Simulation summary

formula, symmetry, case, theory, remark, result, lab value
Mg3Nb2O8, "C2/c, no. 15", -, hybrid DFT (HSE06), -, theoretical smallest direct gap 5.57 eV; theoretical E_g (with SOC) 5.42 eV, -
delafossite-type NdCuO2, -, -, hybrid DFT (HSE06), 4f levels left out, theoretical smallest direct gap 3.84 eV; theoretical E_g (with SOC) 3.71 eV, optical gap 3.14 eV (powder)
Be3As2, "Ia-3, no. 206", non-spin-polarized, r2SCAN+rVV10, -, theoretical smallest direct gap 1.02 eV, -
SrCaSn, "Pnma, no. 62", -, hybrid DFT (HSE06), -, theoretical smallest direct gap 0.64 eV; theoretical E_g (with SOC) 0.60 eV, -
Gd2W3O12, Pbcn, -, hybrid DFT (HSE06), -, theoretical smallest direct gap 6.24 eV, -
Zn2GeS4, "I-42m, no. 121", -, HSE06+D3, -, theoretical smallest direct gap 3.77 eV; theoretical E_g (with SOC) 3.75 eV; D_calc 3.83 g cm⁻³; energy above the convex hull of competing phases 4 meV/atom, -
Bi2OTe2, "P4/nmm, no. 129", -, hybrid DFT (HSE06), -, theoretical smallest direct gap 1.08 eV; theoretical E_g (with SOC) 0.38 eV, -
TiCoBi, "F-43m, no. 216", -, r2SCAN+rVV10, -, theoretical smallest direct gap 1.78 eV, -
Mg2Ge2As3P, C2, -, hybrid DFT (HSE06), -, theoretical smallest direct gap 1.77 eV, -
MgZnS2, Pna21, -, hybrid DFT (HSE06), -, theoretical smallest direct gap 4.04 eV, -
SrSn4O9, "P321, no. 150", -, hybrid DFT (HSE06), -, theoretical smallest direct gap 3.54 eV, -
Zn2TeSe, R3m, -, hybrid DFT (HSE06), -, theoretical smallest direct gap 1.51 eV; theoretical E_g (with SOC) 1.22 eV, "ZnSe0.5Te0.5 (alloy, F-43m): band gap 2.3 eV"
Ca2Ga2Se5, "P-3m1, no. 164", -, hybrid DFT (HSE06), -, theoretical smallest direct gap 0.88 eV; theoretical E_g (with SOC) 0.73 eV, -
LiNbWO6, P-421m, -, r2SCANh, -, theoretical smallest direct gap 3.78 eV; theoretical E_g (with SOC) 3.70 eV; D_calc 6.25 g cm⁻³; energy above the convex hull of competing phases 4 meV/atom, -
La2FeCrO6, "P21/c, no. 14", -, hybrid DFT (HSE06), -, theoretical smallest direct gap 3.18 eV; D_calc 6.71 g cm⁻³; energy above the convex hull of competing phases 10 meV/atom, -
Ca2CeO4, "Pbam, no. 55", -, DFT (r2SCAN), -, theoretical smallest direct gap 2.53 eV, -
TlVO3, Pbcm, -, hybrid DFT (HSE06), -, theoretical smallest direct gap 4.08 eV, -
LiScSeS, "P3m1, no. 156", -, hybrid DFT (HSE06), -, theoretical smallest direct gap 3.32 eV; theoretical E_g (with SOC) 2.50 eV, -
Bi2O2Te, I4/mmm, -, hybrid DFT (HSE06), -, theoretical smallest direct gap 1.66 eV; theoretical E_g (with SOC) 0.06 eV, -
Na2HgSiTe4, "C2, no. 5", -, hybrid DFT (HSE06), -, theoretical smallest direct gap 2.12 eV; theoretical E_g (with SOC) 1.92 eV, -
Ag2MgGeO4, "Pc, no. 7", -, DFT (r2SCAN), -, theoretical smallest direct gap 1.12 eV, -
NaSrYWO6, "P21, no. 4", -, hybrid DFT (HSE06), -, theoretical smallest direct gap 4.51 eV; theoretical E_g (with SOC) 4.40 eV, -
AcBiOTe2, "P4/nmm, no. 129", -, hybrid DFT (HSE06), -, theoretical smallest direct gap 1.02 eV; theoretical E_g (with SOC) 0.19 eV, -
Sn6SiO8, "F-43m, no. 216", -, hybrid DFT (HSE06), -, theoretical smallest direct gap 2.56 eV, -